With DFT (PBE), we obtain for CsLuSeTe in Pmm2 a calculated smallest direct gap of 1.553 eV.
Calculations on ordered Mo0.25W0.75S2 in R3m (-2.25% biaxial strain in the (0001) plane) with hybrid DFT (HSE06) yield a calculated smallest direct gap of 2.029 eV. In the lab, Mo0.25W0.75S2 (alloy, P63/mmc) shows a band gap of 2.27 eV (1 layer, 300 K, scanning tunnelling spectroscopy).
With HSE06@PBE, we obtain for cubic CdSe in F-43m a calculated smallest direct gap of 1.457 eV. When it is measured, the band gap is 1.71 eV (zinc blende).
With r2SCAN+D3(BJ), we obtain for 2H-SnS2 (-3.6% biaxial strain in the (0001) plane, other dimensions held) a calculated smallest direct gap of 2.290 eV. As measured, unstrained SnS2 (CdI2 type (C6), P-3m1) has a smallest direct gap of 2.88 eV (direct transition, optical absorption).
Calculations on ScBi2AlO6 in R3 (+2% biaxial strain in the (0001) plane) with AM05 yield a calculated smallest direct gap of 3.023 eV.
With mBJ, we obtain for RbLuSe2 in R-3m (+4.5% shear strain between [11-20] and [1-100]) a calculated smallest direct gap of 3.847 eV.
Calculations on InAlO3 in R32 with DFT (r2SCAN) yield a calculated smallest direct gap of 3.527 eV.
Calculations on Ba2LaVO6 in I4/m with DFT (PBEsol) yield a calculated smallest direct gap of 1.641 eV.
Calculations on LiNbS3 in R3c with HSE06@PBE yield a calculated smallest direct gap of 1.889 eV.
Calculations on MgZn6O7 in Cm (+1.5% biaxial strain in the (001) plane) with PBE0@PBE yield a calculated smallest direct gap of 3.261 eV.
With DFT (PBEsol), we obtain for Cd3SeTe2 in P6_3mc a calculated smallest direct gap of 0.275 eV.
Calculations on CdI2-type HfS2 with DFT (PBEsol) yield a calculated smallest direct gap of 1.694 eV.
With revPBE, we obtain for NaCuSe in P4/nmm a calculated smallest direct gap of 0.171 eV.
Calculations on InAl2BP4 in P3m1 (+1.5% uniaxial strain along [0001]) with PBEsol+D3(BJ) (remark: doubtful: the gap is so narrow that the bands may be crossed or inverted) yield a calculated smallest direct gap of 0.133 eV.
Calculations on CuAu-ordered GaP0.5As0.5 with GW (G0W0@PBE) yield a calculated smallest direct gap of 1.895 eV. When GaP0.5As0.5 (alloy, F-43m) is measured, the smallest direct gap is 2.04 eV (polycrystal, 1e+17 carriers per cm³, 300 K, electroreflectance).
With HSE06@PBE, we obtain for laurionite (HPbOCl) (+6.75% shear strain between [001] and [010]) a calculated smallest direct gap of 4.420 eV.
Calculations on w-BN in P6_3mc (-2.4% uniaxial strain along [11-20]) with GW (G0W0@PBE) yield a calculated smallest direct gap of 10.12 eV. When BN (hexagonal (h-BN), P63/mmc) is measured, the smallest direct gap is 6.45 eV (film, doped, 300 K, photocurrent excitation spectroscopy).
With HSEsol, we obtain for orthorhombic BaTiO3 (-1.5% biaxial strain in the (010) plane) a calculated smallest direct gap of 4.250 eV. In experiments on unstrained BaTiO3 (P4mm), the smallest direct gap is 3.05 eV (298 K, optical absorption).
Calculations on GaAl3N4 in C2/m with DFT (LDA) yield a calculated smallest direct gap of 2.775 eV. Experiment gives Al0.75Ga0.25N (alloy, wurtzite, P63mc) a band gap of 5.25 eV (film, 300 K, deep-UV photoluminescence).
Calculations on alpha-quartz SiO2 (-2% biaxial strain in the (0001) plane) with MS2 yield a calculated smallest direct gap of 6.674 eV. When unstrained SiO2 (P42/mnm) is measured, the optical gap is 8.75 eV (single crystal, 290 K, optical absorption threshold).
With hybrid DFT (HSE06), we obtain for a sheet of TiSn2S3Se3 (-1% uniaxial strain along a shortest lattice vector) a calculated smallest direct gap of 1.292 eV.
Calculations on Al6TeSe2S3 in Cm with HSE06@PBE yield a calculated smallest direct gap of 2.137 eV.
Calculations on ZnBeSeTe in P3m1 with hybrid DFT (HSE06) yield a calculated smallest direct gap of 2.270 eV.
Calculations on perovskite-type RbNbO3 in Amm2 with HSE06@PBE yield a calculated smallest direct gap of 4.809 eV.